Ti<sub>3</sub>GeO<sub>8</sub> (space group Cm) by DFT (PBE) -> calculated band gap 2.46 eV
MgLaAlO<sub>4</sub> (space group I4mm) by DFT (PBE) -> calculated band gap 2.32 eV
Pb<sub>8</sub>Cd<sub>2</sub>S<sub>5</sub>Te<sub>5</sub> (space group Cm) by HSE06@PBE -> calculated band gap 1.20 eV
alpha-quartz SiO2 (space group P3221) by WC -> calculated band gap 5.80 eV; vs measured: band gap = 9.0 eV (quartz, approximate)
AlSb by DFT (PBE) -> calculated band gap 1.23 eV; vs measured: band gap = 1.63 eV (300 K)
Ti3Nb3Al2C4 (space group P3m1) by SCAN -> calculated band gap 0.00 eV
Ga2SeS (space group Pmn21) by DFT-LDA -> calculated band gap 1.48 eV
SnO2 (space group P42/nmc) by HSE06 hybrid DFT -> calculated band gap 2.62 eV; vs measured: SnO2 (P42/mnm): band gap = 3.47 eV (298 K)
Al<sub>6</sub>TeSe<sub>2</sub>S<sub>3</sub> (space group Cm) by HSE06@PBE -> calculated band gap 1.93 eV
CdZnO<sub>2</sub> (space group P3m1) by HSE06 hybrid DFT -> calculated band gap 1.24 eV
ZrTiO<sub>4</sub> (space group P-4m2), at 6 GPa by GW (G0W0 from LDA) -> calculated band gap 3.90 eV; vs measured: ZrTiO4 (alloy, Pbcn) at ambient pressure: band gap = 3.65 eV (diffuse reflectance at room temperature)
Hf<sub>2</sub>P<sub>2</sub>S (space group P-3m1) by GW (G0W0 from PBE) -> calculated band gap 0.32 eV
Cd<sub>2</sub>PCl, nanosheet, uniaxial ΔL/L<sub>0</sub> = +2.4% along the in-plane direction orthogonal to a shortest lattice vector by DFT (PBEsol) -> calculated band gap 0.00 eV
Sr<sub>2</sub>HfPbO<sub>6</sub> (space group Fm-3m), at 3 GPa by HSE06@PBE -> calculated band gap 4.48 eV
SnMg2PCl3 (space group P4/mmm, no. 123) by LDA (VWN) -> calculated band gap 0.00 eV
argutite (GeO<sub>2</sub>), biaxially strained by -1% in the (001) plane by GW (G0W0 from PBE) -> calculated band gap 3.23 eV; vs measured: unstrained GeO2 (rutile, P42/mnm): band gap = 4.68 eV (10 K, optical absorption)
Mo<sub>2</sub>N (space group R-3m), shear strain of +3.38% between the [0001] and [1-100] directions by DFT (PBE) -> calculated band gap 0.00 eV; vs measured: unstrained Mo2N (phase not stated): band gap = 0 eV (a metal, no gap)
YSc<sub>2</sub>GaN<sub>4</sub> (space group I4/mmm) by DFT (PBEsol) -> calculated band gap 0.44 eV
Co3Au3Sn2 (space group R3m) by LAK -> calculated band gap 0.00 eV
2H-WSSe by HSE06@PBE -> calculated band gap 1.24 eV; vs measured: WSSe (P3m1): optical gap = 1.84 eV (film, 1 layer, photoluminescence band centre)
In<sub>4</sub>Ga<sub>4</sub>P<sub>5</sub>As<sub>3</sub> (space group Cm), Cm-ordered, unlike-pair fraction 50% by DFT-LDA (remark: doubtful: the gap is so narrow that the bands may be crossed or inverted) -> calculated band gap 0.10 eV
Pb<sub>2</sub>HfGeSi<sub>2</sub>N<sub>8</sub> (space group Cm) by optB88-vdW (remark: doubtful: the gap is so narrow that the bands may be crossed or inverted) -> calculated band gap 0.07 eV
antifluorite Mg<sub>2</sub>Sn (space group Fm-3m), at 4 GPa by r2SCAN meta-GGA -> calculated band gap 0.32 eV; vs measured: Mg2Sn (antifluorite, Fm-3m) at ambient pressure: band gap = 0.21 eV (298 K)
ZrNbN<sub>2</sub> (space group P-6m2), ε_[11-20] = +4.5%, uniaxial by r2SCAN meta-GGA -> calculated band gap 0.00 eV
CoCuGeSi (space group Pmc21), +1.2% uniaxial strain along [010] by optB88-vdW -> calculated band gap 0.00 eV
K<sub>2</sub>SrNiN<sub>6</sub>O<sub>12</sub> (space group Fm-3), at 1.5 GPa by BLYP -> calculated band gap 1.14 eV
Si<sub>5</sub>C<sub>3</sub>Ge<sub>2</sub> (space group I-4m2), biaxially strained by -0.8% in the (001) plane by DFT (PBEsol) -> calculated band gap 0.00 eV
TcN (space group Pm-3m), at 3 GPa by DFT (PBE) -> calculated band gap 0.00 eV
Pb<sub>4</sub>As (space group I4/mmm), shear strain of +4.5% between the [100] and [001] directions by revTPSS -> calculated band gap 0.00 eV
AuCl, nanosheet by PBE0@PBE -> calculated band gap 4.04 eV
delta-HAlO<sub>2</sub> (space group Pnnm) by DFT (PBEsol) -> calculated band gap 6.10 eV
rock-salt PbTe (space group Fm-3m), biaxially strained by +0.8% in the (111) plane by HSE06 hybrid DFT -> calculated band gap 0.90 eV; vs measured: unstrained PbTe (rock salt, Fm-3m): band gap = 0.31 eV (300 K)